compound, symmetry, case, theory, result, observed
Li2TaNbO6, R3, interstitial H, the study of a defect in HSE06 (with r2SCAN's lattice and size correction), defect acceptor ionization energy E_A − E_V calculated with HSE06 4.72 eV; HSE06 energy separation between the deepest defect level and the nearest band edge 0.84 eV; interstitial H donor level below the CBM (HSE06) 0.84 eV; H⁺ interstitial formation energy at the valence band edge with respect to gas-phase H2 (HSE06 hybrid functional) -2.67 eV, -
scheelite-type LiLuF4, -, (112) surface, r²SCAN, ionisation energy 8.68 eV, -
Mg4ZnSe5, R3m, -, r²SCAN, crystal density 3.63 g/cm³; formation energy with respect to competing phases 13 meV atom⁻¹; cohesive energy per atom 3.43 eV atom⁻¹, -
rock-salt GaTe, Fm-3m, -, r2SCAN+rVV10, bulk modulus K 57 GPa, GaTe (C2/m): bulk modulus = 36.1 GPa (high-pressure diffraction)